At the GGA-PBE level, TaVC₂ in Pmm2, no. 25 shows a calculated band gap of 0.00 eV.

At the GGA-PBEsol level, ordered Cd₀.₅Hg₀.₅Te in Cm, no. 8 shows a ΔH_f of -0.27 eV per atom.

According to GGA-PBE, a 2D sheet of ZrSSe in P6₃mc, no. 186 (1 layer thick) (remark: doubtful) has a conduction band minimum below the vacuum level of 5.59 eV.

At the SevenNet-0 (machine-learned potential) level, the (10-10) NiAs-type SnCu surface in P6₃/mmc, no. 194 (film 7.3 angstroms in thickness) shows a surface energy of 0.51 J m-2.

According to rVV10, a neutral tungsten-on-tellurium antisite in ordered WSe₁.₅Te₀.₅ in Cm, no. 8 (24 atoms per supercell) has a mean outward displacement of first-shell atoms from the defect site of -0.209 Å and a maximum atomic displacement in the host lattice of 0.218 Å.

At the r²SCAN level, aluminum replacing silicon in ordered Ge₀.₅Si₀.₅O₂ in Cc, no. 9 (x_Al = 16.7%) shows a total magnetic moment per cell of 1 Bohr magnetons and a maximum atom-resolved spin moment of 0.284 Bohr magnetons.

According to optB88-vdW, the (0001) alpha-quartz SiO₂ surface (film 9.2 angstroms in thickness) has a conduction band minimum below the vacuum level of 4.96 eV. When SiO2 (phase not stated) is measured, the electron affinity is 0.9 eV.

According to PET-OMAD-S (machine-learned potential), Ir has a compression modulus of 386 GPa. When it is measured, the bulk modulus is 355 GPa.

At the SevenNet-0 (machine-learned potential) level, the (1 0 0) CoPtNi surface in P4/nmm, no. 129 (film 3.9 angstroms in thickness) shows a surface energy of 1.97 J m-2.

At the GGA-PBEsol level, a neutral Co vacancy (4-fold site) in Co3Al2GeO8 in Imm2 (28-atom cell) shows a DOS near E_F (about ±0.4 eV) of 0.361 states/eV per atom, a spin polarization ratio near the Fermi energy of -0.33 %, a total magnetic moment per cell of 1.345 Bohr magnetons and a maximum atom-resolved spin moment of 2.163 Bohr magnetons.

According to LDA, a thin (100)-oriented layer of CaBGeP (about 8 Å thick, orientation given in the ordered crystal's axes, with lead in place of the outermost germanium) (remark: doubtful) has a DOS near E_F (about ±0.2 eV) of 0.507 states/eV per atom.

According to GGA-PBE, Zn₂SnSiN₄ in Pc, no. 7 has an average electron effective mass of 0.20 m₀.